Calculated properties

r²SCAN predicts that Mg4IrAuIn2 (P-6m2, No. 187) has a density of 7.427 g/cm³, a mean distance to the nearest neighbour of 2.718 Å, a lattice constant a of 4.643 Å, a lattice constant c of 8.576 Å and a mean distance from the Au site to its 11 nearest neighbours of 2.953 Å.
GGA-PBEsol predicts that In3GaAl2N6 (Pm) (Pm order with 38% unlike pairs) has a volume of 13 Å³ per atom.
SevenNet-0 (machine-learned potential) gives zircon-type lutetium vanadate (+1% [110] uniaxial strain) a volume of 13 Å³ per atom. Experiment gives unstrained LuVO4 (I41/amd) a volume of 12.80 Å³/atom (298 K, diffraction).
GGA-PBEsol predicts that CoNiIn12 (I4/mmm, No. 139) (under biaxial strain of +1.5% in the (110) plane, other dimensions fixed) (remark: doubtful) has an energy relative to the unstrained cell of 3.863 meV/atom.
SevenNet-0 (machine-learned potential) predicts that Cs2ScAlC4O12 (P-1, No. 2) (remark: without LO-TO splitting) has a top optical phonon of 1523 cm⁻¹.
LDA gives InSbSe3 (Cc, No. 9) a mean electron mass of 0.52 electron masses.
LDA gives Al5Sb4As (R-3m, No. 166) a density of states within about 0.2 eV of the Fermi level of 0.435 states/eV per atom.
LDA predicts that zinc-blende SiGe (F-43m, No. 216) (-3.6% [001] uniaxial strain, lateral dimensions fixed) has an energy relative to the unstrained cell of 12.46 meV/atom and a uniaxial stress, positive in tension of -5.298 GPa.
HSE gives Ca2MgSi2Se7 (P-421m) an onset of strong absorption (10 per μm) of 4.078 eV, a reflectance at 589 nm of 16.50 %, a refractive index at 589 nm of 2.368, an extinction coefficient at 589 nm of 0.000, a refractive index at 193 nm of 2.370 and an extinction coefficient at 193 nm of 1.664.
CHGNet 0.3.0 (machine-learned potential) gives TlNiInF6 (P312, No. 149) a bulk modulus of 33 GPa.
r²SCAN predicts that HfPd9Ga2 (P4/mmm, No. 123) (fixed HfPd9Sn2 cell) has an elastic constant C33 of 149.8 GPa, an elastic constant C44 of 61.36 GPa, a Poisson's ratio (Hill average) of 0.345, a longitudinal speed of sound in a polycrystal of 4.096 km/s, a transverse speed of sound in a polycrystal of 1.992 km/s and an elastic Debye temperature of 264.8 K.
GGA-PBEsol predicts that TaCo2Al (Fm-3m, No. 225) (under biaxial strain of +1% in the (110) plane) has a volume of 13 Å³ per atom.